r2SCAN+rVV10 run on CO2 [Pa-3] finished: Poisson's ratio (Hill average) = 0.305; vs observed: Poisson's ratio = 0.26 (80 K)
DFT (PBEsol) run on Ta6GeSb [Pm-3] finished: Poisson's ratio (Hill average) = 0.336, longitudinal speed of sound in a polycrystal = 4.453 km/s, transverse speed of sound in a polycrystal = 2.214 km/s, elastic Debye temperature = 285.5 K
hybrid DFT (HSE06) run on MgY [Pm-3m], constrained to the MgLa lattice (remark: doubtful) finished: Poisson's ratio (Hill average) = 0.181
hybrid DFT (HSE06) run on V3Fe [Pm-3n] finished: Poisson's ratio (Hill average) = 0.356, longitudinal speed of sound in a polycrystal = 7.037 km/s, transverse speed of sound in a polycrystal = 3.324 km/s, elastic Debye temperature = 486.1 K
DFT (PBEsol) run on TiPt4Cu [F-43m] (remark: doubtful) finished: Poisson's ratio (Hill average) = 0.325, longitudinal speed of sound in a polycrystal = 4.671 km/s
DFT (PBEsol) run on TaTi3C4 [Pm-3m] finished: Poisson's ratio (Hill average) = 0.213, longitudinal speed of sound in a polycrystal = 8.618 km/s, transverse speed of sound in a polycrystal = 5.203 km/s, elastic Debye temperature = 790.0 K
DFT (PBEsol) run on YWF6 [Fm-3m] finished: Poisson's ratio (Hill average) = 0.381
DFT (r2SCAN) run on Ti7InN2 [Fm-3m] finished: Poisson's ratio (Hill average) = 0.324, longitudinal speed of sound in a polycrystal = 6.872 km/s, transverse speed of sound in a polycrystal = 3.507 km/s, elastic Debye temperature = 479.5 K
hybrid DFT (HSE06) run on NbAlCo [P6_3/mmc] finished: Poisson's ratio (Hill average) = 0.345, longitudinal speed of sound in a polycrystal = 6.366 km/s, transverse speed of sound in a polycrystal = 3.093 km/s, elastic Debye temperature = 430.3 K
optB88-vdW run on LuWF6 [Fm-3m] finished: Poisson's ratio (Hill average) = 0.375
DFT-LDA run on Cd3PbSe4 [Pm-3m] finished: Poisson's ratio (Hill average) = 0.298, longitudinal speed of sound in a polycrystal = 3.924 km/s, transverse speed of sound in a polycrystal = 2.104 km/s, elastic Debye temperature = 244.3 K
DFT (r2SCAN) run on KCaHgSb [P-43m], on the lattice of KBaHgSb finished: Poisson's ratio (Hill average) = 0.176, longitudinal speed of sound in a polycrystal = 2.405 km/s, transverse speed of sound in a polycrystal = 1.508 km/s, elastic Debye temperature = 149.1 K
hybrid DFT (HSE06) run on BaPdZn3 [Pm-3m] finished: Poisson's ratio (Hill average) = 0.320, longitudinal speed of sound in a polycrystal = 3.715 km/s, transverse speed of sound in a polycrystal = 1.913 km/s, elastic Debye temperature = 221.3 K
DFT (r2SCAN) run on HgCu7 [Fm-3m] finished: Poisson's ratio (Hill average) = 0.385, longitudinal speed of sound in a polycrystal = 4.311 km/s, transverse speed of sound in a polycrystal = 1.867 km/s, elastic Debye temperature = 268.8 K
DFT (r2SCAN) run on Sc3TlO [Pm-3m] finished: Poisson's ratio (Hill average) = 0.240, longitudinal speed of sound in a polycrystal = 5.423 km/s, transverse speed of sound in a polycrystal = 3.171 km/s, elastic Debye temperature = 402.9 K
DFT (r2SCAN) run on C15 ScIr2, constrained to the UIr2 lattice finished: Poisson's ratio (Hill average) = 0.293, longitudinal speed of sound in a polycrystal = 4.598 km/s, transverse speed of sound in a polycrystal = 2.486 km/s, elastic Debye temperature = 316.3 K